- GaCuZr(101̄2) (No. 194): r²SCAN E_vac − EF 3.92 eV
- anti-CdCl2-type caesium oxide: r2SCAN+rVV10 V/N 31.9 Å3/atom; vs observed: volume = 33.10 Å³/atom (diffraction)
- ZrLu₃(001) (No. 139): GGA-PBE surface energy σ 1.13 J m⁻²
- 10^15.1 cm⁻³ Li-doped CuI from growth at 200 °C and anion share 1: HSE (33% exact exchange) defect energies in mass action log₁₀ of the hole density in cm⁻³ 20.66, supersaturation in energy terms -0.487 eV
- Al₄Pu (No. 74): GGA-PBEsol energy to promote an f electron to empty band states (Hubbard-I limit) 1.3 eV
- KVTeO5 (P-1): r²SCAN formation energy from the elements -1.99 eV/atom
- V3Zn2Al7 (P4/mmm), (001) surface: PET-MAD transition-state energy ETS for dissociative adsorption of H₂ (ML force field for both relaxation and energies) -0.33 eV, ΔE_ads of undissociated H₂ (relaxed and computed with an ML potential) -0.59 eV, MLIP energy of adjacent coadsorbed H₂ fragments (MLIP-relaxed structures) -0.84 eV
- Pt3GaTe2 (P63/mmc): r²SCAN volumetric mass density 11.75 g/cm^3, energy relative to the most stable decomposition products 153 meV/atom, cohesive energy 4.42 eV/atom, electronic density of states at the Fermi level N(EF) 0.50 per eV per atom
- uranium(VI) oxide (No. 191): r²SCAN formation energy from the elements -3.20 eV/atom; vs observed: UO3 (orthorhombic): formation enthalpy = -1223.8 kJ/mol, or -3.171 eV/atom (298 K)
- PdNiO₄ (No. 43): r2SCAN+rVV10 magnetization M 0.00 μB/atom
- ThSbCl (P4/nmm): r2SCAN+D4 V/N 26.9 Å3/atom
- Mg2GaSbO6 (R3): r2SCAN+rVV10 DOS effective mass of electrons mde 0.36 mₑ, electron effective mass in the lightest direction 0.34 mₑ, largest principal value of the conduction-band effective mass tensor 0.38 mₑ, vertical energy gap from the conduction band edge to the next band up 4.47 eV, m*_DOS,h 9.36 mₑ, hole effective mass in the lightest direction 2.96 mₑ
- TlMg (No. 166), non-spin-polarized: r²SCAN formation energy from the elements 0.01 eV/atom; vs observed: TlMg (Pm-3m): formation enthalpy = -12 kcal/mol (298 K)
- MgSb2O6 (P42/mnm): HSE calculated smallest direct band-gap energy Eg,dir 3.27 eV; vs observed: optical gap = 4.3 eV (powder, optical)
- ZrLuSb(001) (No. 129): GGA-PBE E_vac − EF 2.60 eV
- calcium magnesium silicide(112) (No. 139): r²SCAN surface energy σ 0.72 J m⁻²